Calculated properties

CrCo2Ge (Fm-3m) by LDA → DOS near EF (about ±0.2 eV) 0.723 states/eV per atom, mean magnitude of the group velocity on the Fermi surface 1.692 10⁵ m/s, spin polarization near the Fermi level 87.95 %, largest local magnetic moment (spin contribution) 1.959 μB
Hf₄Al₃ (P6/mmm), +3% equibiaxial strain in (0001) by r2SCAN → DOS near EF (about ±0.2 eV) 0.365 states/eV per atom, energy difference ΔE with respect to the unstrained lattice 28.98 meV per atom, average in-plane normal stress (+ tensile, − compressive) 7.735 GPa
Hf₂Mo₃Fe (R3̄m) by PBEsol → DOS near EF (about ±0.2 eV) 0.837 states/eV per atom, spin polarization near the Fermi level 10.30 %, largest local magnetic moment (spin contribution) 1.267 μB
Cd₄SnTe₅ (R3̄m) by HSE06 → DOS near EF (about ±0.2 eV) 0.126 states/eV per atom
Sc₂IrAgAl₄ (Amm2) by mBEEF → DOS near EF (about ±0.2 eV) 0.411 states/eV per atom
Ti3Nb2Mo2 (C2/m) by optB88-vdW → DOS near EF (about ±0.2 eV) 1.235 states/eV per atom
NbIr (P4/mmm) by vdW-DF3-opt2 → DOS near EF (about ±0.2 eV) 0.812 states/eV per atom, mean magnitude of the group velocity on the Fermi surface 6.256 10⁵ m/s
AuGe₄GaSb₄ (P2), at p = 3 GPa by optB88-vdW → DOS near EF (about ±0.2 eV) 0.470 states/eV per atom
Ru₄PdGa₅ (P4/mmm) by WC → DOS near EF (about ±0.2 eV) 0.682 states/eV per atom
Co₄PdCu (P6̄), at the lattice parameters of Co₄NiCu by r2SCAN → DOS near EF (about ±0.2 eV) 0.658 states/eV per atom, spin polarization near the Fermi level -60.76 %, largest local magnetic moment (spin contribution) 1.938 μB, mL (most magnetic element) 0.074 μB
Ta₅In₃ (Cmmm), at the lattice parameters of Zr₅In₃ by HSE12s → DOS near EF (about ±0.2 eV) 0.542 states/eV per atom
ErAuZn4 (F-43m) by HSE06 → DOS near EF (about ±0.2 eV) 0.418 states/eV per atom, spin polarization near the Fermi level -3.61 %, largest local magnetic moment (spin contribution) 3.059 μB
Sc₃CoPt₂ (P4/mmm), +0.75% equibiaxial strain in (001) by LDA → DOS near EF (about ±0.2 eV) 0.681 states/eV per atom
NbSn (I4/mmm), [001] axis strained uniaxially by +0.8% by PBEsol → DOS near EF (about ±0.2 eV) 0.764 states/eV per atom, mean magnitude of the group velocity on the Fermi surface 3.626 10⁵ m/s, energy difference ΔE with respect to the unstrained lattice 0.684 meV per atom, uniaxial stress (+ tensile, − compressive) 1.376 GPa
Hf₃Ga₂ (P4/mbm), +2% equibiaxial strain in (001) by r2SCAN → DOS near EF (about ±0.2 eV) 0.925 states/eV per atom, average in-plane normal stress (+ tensile, − compressive) 1.136 GPa
Ba₂SrRuS₆ (R3̄) by r2SCAN → DOS near EF (about ±0.2 eV) 0.567 states/eV per atom, spin polarization near the Fermi level -61.80 %, largest local magnetic moment (spin contribution) 1.729 μB
Pb₂Cr₃As₂O₂ (I4̄m2), (001) in-plane biaxial strain of -3%, no out-of-plane cell relaxation by HSE06 → DOS near EF (about ±0.2 eV) 0.275 states/eV per atom, spin polarization near the Fermi level 42.46 %, largest local magnetic moment (spin contribution) 3.609 μB, energy difference ΔE with respect to the unstrained lattice 24.50 meV per atom, average in-plane normal stress (+ tensile, − compressive) -8.064 GPa
CeLaCd₃Pb₃ (P4̄m2) by r2SCAN (remark: doubtful) → DOS near EF (about ±0.2 eV) 1.044 states/eV per atom
SrMg₂La (Fm3̄m) by SOGGA → DOS near EF (about ±0.2 eV) 1.085 states/eV per atom, mean magnitude of the group velocity on the Fermi surface 2.994 10⁵ m/s, polycrystalline shear modulus in the Voigt-Reuss-Hill approximation 18.21 GPa, Young's modulus (Voigt–Reuss–Hill average) 45.14 GPa, stiffness matrix element C11 40.26 GPa, stiffness matrix element C12 23.11 GPa
Mo₃Pt₅ (Pmm2), [100] axis strained uniaxially by +1.2% by HSE06 → DOS near EF (about ±0.2 eV) 0.620 states/eV per atom
Ti₂GaN MAX phase, [0001] axis strained uniaxially by +2.25% by r²SCAN+D3(BJ) → DOS near EF (about ±0.2 eV) 0.392 states/eV per atom, energy difference ΔE with respect to the unstrained lattice 5.134 meV per atom, uniaxial stress (+ tensile, − compressive) 5.811 GPa
ZrMo₂SiC₄ (P3m1), (112̄0) in-plane biaxial strain of +1%, no out-of-plane cell relaxation by r2SCAN → DOS near EF (about ±0.2 eV) 0.332 states/eV per atom, energy difference ΔE with respect to the unstrained lattice 3.331 meV per atom, average in-plane normal stress (+ tensile, − compressive) 4.141 GPa
RhNi₇ (Fm3̄m), (001) in-plane biaxial strain of -2.4%, no out-of-plane cell relaxation by PBEsol → DOS near EF (about ±0.2 eV) 1.671 states/eV per atom, spin polarization near the Fermi level -55.38 %, largest local magnetic moment (spin contribution) 0.749 μB, magnetocrystalline anisotropy energy (positive for an easy axis) -0.010 meV per atom, MAE per unit volume (positive for easy-axis anisotropy) -0.157 MJ/m³, mL (most magnetic element) 0.041 μB
RuCuO3 (R-3) by PBEsol → DOS near EF (about ±0.2 eV) 0.701 states/eV per atom
Ni₂AuCuIn₂ (P6̄m2) by r2SCAN → DOS near EF (about ±0.2 eV) 0.493 states/eV per atom
TiNb₂Mo₃ (Cmmm), +1.5% equibiaxial strain in (010) by r2SCAN → DOS near EF (about ±0.2 eV) 1.018 states/eV per atom, energy difference ΔE with respect to the unstrained lattice 3.453 meV per atom, average in-plane normal stress (+ tensile, − compressive) 2.635 GPa
FeAl (iron monoaluminide) (R3̄m) by PBEsol (remark: not the ground state) → DOS near EF (about ±0.2 eV) 0.643 states/eV per atom, mean magnitude of the group velocity on the Fermi surface 4.032 10⁵ m/s, spin polarization near the Fermi level -38.09 %, largest local magnetic moment (spin contribution) 1.983 μB, energy difference ΔE with respect to the Pnma phase 117.0 meV per atom [experiment: FeAl (Pm-3m): ordered moment 0 μB (for Fe)]
Ti₂Mo₂AgCu₅ (P4mm) by PBEsol → DOS near EF (about ±0.2 eV) 0.539 states/eV per atom, spin polarization near the Fermi level -2.52 %, largest local magnetic moment (spin contribution) 0.187 μB
inverse Heusler Ti2FeGa (F-43m), +2.4% uniaxial strain along [111] by vdW-DF-C09 → DOS near EF (about ±0.2 eV) 1.648 states/eV per atom, mean magnitude of the group velocity on the Fermi surface 1.461 10⁵ m/s
Sn₃Si₆C (Imm2), +1% equibiaxial strain in (001) by HSE06 (remark: doubtful: the k-mesh, or the interpolation on it, may be too coarse) → DOS near EF (about ±0.2 eV) 0.097 states/eV per atom
CaRuC (P4/nmm), at p = 6 GPa by r2SCAN → DOS near EF (about ±0.2 eV) 0.499 states/eV per atom
TiCu5 (F-43m), +1% uniaxial strain along [110] by HISS → DOS near EF (about ±0.2 eV) 0.452 states/eV per atom, energy difference ΔE with respect to the unstrained lattice 0.696 meV per atom, uniaxial stress (+ tensile, − compressive) 1.735 GPa